Cd2Mg3S3Se2 [Imm2] by GW (G0W0@r²SCAN) -> calculated direct band gap 3.211 eV
lead aluminum bismuth oxide Pb2AlBiO6 [I4/m] by MS2 -> calculated direct band gap 1.263 eV
K4CdCl6 [R-3c], +3% biaxial strain in the (0001) plane, other dimensions held by evGW0@r²SCAN -> calculated direct band gap 7.277 eV
CdGeI4 [C2/m], external pressure of 8 GPa by DFT-HSE06 -> calculated direct band gap 2.468 eV
potassium silver cadmium sulfide KAgCdS2 [P2/c] by MS2 -> calculated direct band gap 2.723 eV [expt.: KAgCdS2 (alloy, P-3m1): band gap = 1.92 eV (diffuse reflectance)]
C6N4 [P21/c] by HSE03 -> calculated direct band gap 3.050 eV
Pb2ScBiSn2O9 [Cmmm], in the unit cell of Ba2ScBiSn2O9 by DFT (LDA) -> calculated direct band gap 1.979 eV
Sr2LuAsO6 [C2/m] by DFT (LDA) -> calculated direct band gap 3.549 eV
SrAlGeH [P3m1], -1% isotropic strain within the (10-10) plane by DFT-r2SCAN -> calculated direct band gap 1.561 eV
K2NiF4-type Ca2GeO4 by DFT-HSE06 -> calculated direct band gap 5.633 eV, directionally averaged hole effective mass (harmonic mean) 1.242 m0
fcc Ar [Fm-3m] by HSE06+D3 -> calculated direct band gap 10.20 eV [expt.: band gap = 14.2 eV (fcc)]
Zn7PbSe7Te [P3m1] by revPBE0 -> calculated direct band gap 2.365 eV